DFT results

r2SCANh run on trigonal Zn4Be4S5Se3 (P3m1, no. 156) finished: calculated smallest direct gap = 3.323 eV
rSCAN run on KLi2P (R-3m) finished: calculated smallest direct gap = 0.957 eV
DFT-HSE06 run on rhombohedral lanthanum fluoride sulfide (LaSF) (R-3m, no. 166) finished: calculated smallest direct gap = 3.950 eV; vs lab value: LaSF (tetragonal, PbFCl type, P4/nmm): optical gap 3.0 eV (diffuse reflectance)
HSE12 run on rhombohedral Sn3ZrS7Se (R3m, no. 160) finished: calculated smallest direct gap = 1.819 eV
evGW0@r2SCAN run on monoclinic Zn4BeSe2Te3 (Cm, no. 8), at 1 GPa finished: calculated smallest direct gap = 2.692 eV
DD-r2SCANH run on Ga4AlSb5 (I-4m2) finished: calculated smallest direct gap = 0.905 eV; vs lab value: Al0.2Ga0.8Sb (alloy, F-43m): band gap 0.94 eV (300 K, cast ingot, p-type 8.6e17 to 2.8e18 cm-3, optical)
DFT-HSE06 run on monoclinic TlKS (P21/m, no. 11) finished: calculated smallest direct gap = 2.456 eV
PBEsol+SOC run on hexagonal IrNaTe2 (P63/mmc, no. 194), under biaxial strain of -0.75% in the (0001) plane (remark: doubtful: the gap is so narrow that the bands may be crossed or inverted) finished: calculated smallest direct gap = 0.416 eV
HSE06+D3(BJ) run on rhombohedral PtNa2I6 (R-3, no. 148), ε_[11-20] = -3%, uniaxial finished: calculated smallest direct gap = 2.026 eV, energy relative to the unstrained cell = 2.168 meV/atom, uniaxial stress, positive in tension = -0.705 GPa
DFT-HSE06 run on tetragonal gallium orthovanadate (GaVO4) (I-4, no. 82) finished: calculated smallest direct gap = 5.335 eV
DFT-HSE06 run on trigonal Al4AsSb3 (P3m1, no. 156) finished: calculated smallest direct gap = 0.871 eV
DFT-HSE06 run on orthorhombic Al2GaN3 (Immm, no. 71) finished: calculated smallest direct gap = 4.278 eV; vs lab value: Al2GaN3 (alloy, P63mc): band gap 4.87 eV (film, optical transmittance and reflectance)
DFT-HSE06 run on monoclinic GaInS2 (P21/m, no. 11), under biaxial strain of +1.6% in the (010) plane finished: calculated smallest direct gap = 2.036 eV, energy relative to the unstrained cell = 1.372 meV/atom, mean in-plane stress, positive in tension = 0.442 GPa
GW (G0W0 from PBEsol) run on rhombohedral AlIn2ScN4 (R3m, no. 160), +2% biaxial strain in (0001), no Poisson relaxation finished: calculated smallest direct gap = 2.257 eV
DFT-PBEsol run on orthorhombic GeSi2 (Imma, no. 74), ε_[010] = -0.5%, uniaxial finished: calculated smallest direct gap = 0.832 eV
DFT-HSE06 run on alpha-molybdenum(IV) telluride, ε_[11-20] = +2%, uniaxial finished: calculated smallest direct gap = 1.337 eV; vs lab value: MoTe2 (P63/mmc): smallest direct gap 1.06 eV (roughly, as the A exciton's energy, at an unstated temperature, by spectroscopic ellipsometry, on exfoliated multilayer flakes)
rSCAN run on rock-salt yttrium mononitride, ε_[001] = -3%, uniaxial finished: calculated smallest direct gap = 0.813 eV; vs lab value: unstrained YN (Fm-3m): smallest direct gap 1.45 eV (powder, optical absorption edge)
r2SCANh run on orthorhombic InSc2N3 (Immm, no. 71), ε_[100] = +3%, uniaxial finished: calculated smallest direct gap = 2.736 eV
DFT-PBEsol run on trigonal Al2Ga3LuP6 (P3m1, no. 156) finished: calculated smallest direct gap = 1.302 eV
MS2 run on rhombohedral TiSrN2 (R-3m, no. 166) (remark: doubtful: the gap is so narrow that the bands may be crossed or inverted) finished: calculated smallest direct gap = 0.829 eV; vs lab value: TiSrN2 (P4/nmm): band gap 1.63 eV (polycrystal, optical absorption edge)
HSE06+D3 run on O1-nickel(IV) oxide, sheared by +2.4% between the [1-100] and [0001] axes finished: calculated smallest direct gap = 2.831 eV, energy relative to the unstrained cell = 0.112 meV/atom, shear stress = 0.038 GPa
DFT-HSE06 run on tetragonal lanthanum orthoniobate (LaNbO4) (I41/amd, no. 141) finished: calculated smallest direct gap = 5.836 eV; vs lab value: LaNbO4 (monoclinic fergusonite, C2/c): band gap 4.35 eV (powder, UV-vis diffuse reflectance)
DFT-r2SCAN run on monoclinic Sn2Pb2Se2TeS (Cm, no. 8), ε_[010] = -0.8%, uniaxial (remark: doubtful: the cells may differ in a second way, such as a distortion that only some of them made, so their differences needn't come from the stated change) finished: calculated smallest direct gap = 0.598 eV
DD-r2SCANH run on MgHgS2 (P-4m2) finished: calculated smallest direct gap = 2.412 eV
DFT-HSE06 run on monoclinic GaIn3Ca2Te8 (Pm, no. 6) finished: calculated smallest direct gap = 1.752 eV
DFT-HSE06 run on monoclinic Al2Au2SSe3 (C2, no. 5) finished: calculated smallest direct gap = 3.029 eV
GW (G0W0 from HSE06) run on rhombohedral Cd2YSbO6 (R3, no. 146), lattice fixed to that of YCd2BiO6 finished: calculated smallest direct gap = 3.752 eV
MN15 run on HgAl2Se2 (R-3m) finished: calculated smallest direct gap = 3.585 eV
rMGGAC run on WZ gallium(III) arsenide (remark: doubtful: the run may have ended in a false, metastable or unconverged electronic or spin state) finished: calculated smallest direct gap = 1.905 eV; vs lab value: GaAs (F-43m): band gap 1.42 eV (300 K)
DD-RSH-CAM run on monoclinic Sn2Ge2Se3Te (Pm, no. 6), ε_[010] = +1.5%, uniaxial finished: calculated smallest direct gap = 0.923 eV
vdW-DF3-opt2 run on MgCdAl4O8 (F-43m) finished: calculated smallest direct gap = 3.663 eV
DFT-HSE06 run on rhombohedral GaScN2 (R-3m, no. 166), at 7.5 GPa finished: calculated smallest direct gap = 4.252 eV